Calculated properties

A sheet of SnI2O6F2 (space group P21) (1 layer) was studied in HISS, where its calculated band gap equals 5.84 eV. Experiment gives bulk SnI2O6F2 (P21) a band gap of 4.08 eV. Ca4H2F2Br3Cl (space group Fmm2, #42) was studied in HSE06+D3(BJ), where its calculated band gap equals 5.44 eV. Within hybrid DFT (HSE06), Rb2MgClBr3 (space group Immm, #71) is found to have a calculated band gap of 5.21 eV. RbC (space group Pnma, #62) was studied in hybrid DFT (HSE06), where its calculated band gap equals 4.88 eV. Within HSE06+D3, a free-standing 2D crystal of Hf4SnSe9Te (space group Cm, #8) (1 monolayer) is found to have a calculated band gap of 0.66 eV. Within HISS+SOC, the (001) surface of Sn3AsTe2 (space group C2/m) (13.1 Å film) is found to have a calculated band gap of 0.00 eV. Within GW (G0W0@PBE), Mo4SeS2Te5 (space group Cm, #8) is found to have a calculated band gap of 0.84 eV. A film with its surfaces parallel to the (0001) planes of Ba2NiF6 (≈9-Å-thick layer with the outermost Ba substituted by Sr, indices in the ordered crystal's lattice basis) was studied in hybrid DFT (HSE06), where its calculated band gap equals 6.24 eV. The (11-20) face of YbHgSn (space group P6_3mc, #186) (7.2-Å-thick slab) was studied in HSEsol (remark: doubtful), where its calculated band gap equals 0.21 eV. Ta2MnFe (space group Fm-3m, #225) was studied in PBEsol+DMFT, where its calculated band gap equals 0.00 eV. A film with its surfaces parallel to the (010) planes of CaMg2Cu2 (≈9-Å-thick layer with the outermost Mg substituted by Hg, indices in the ordered crystal's lattice basis) was studied in hybrid DFT (HSE06), where its calculated band gap equals 0.00 eV. Within hybrid DFT (HSE06), the (100) surface of YBiSe (space group P4/nmm) (6.3 Å film) is found to have a calculated band gap of 0.00 eV. Within DFT (LDA), the (1 1 0) face of perite (PbBiO2Cl) (15.3-Å-thick slab) is found to have a calculated band gap of 1.95 eV. Experimentally, PbBiO2Cl (Cmcm) has an optical gap of 2.45 eV (at an unstated temperature, by diffuse reflectance, on a powder). Within r2SCAN-L, Sc3Au2Al3Zn (space group Cm, #8) is found to have a calculated band gap of 0.00 eV. Within DFT (PBEsol), the (11-20) surface of SmTlTe2 (space group R-3m) (4.5 Å film) is found to have a calculated band gap of 0.00 eV. Within hybrid DFT (HSE06), the (1 1 0) face of Ga2AsSb (space group Pmn2_1, #31) (8.1-Å-thick slab) is found to have a calculated band gap of 1.13 eV. In experiments on bulk GaAs0.5Sb0.5 (alloy, F-43m), the band gap is 0.81 eV.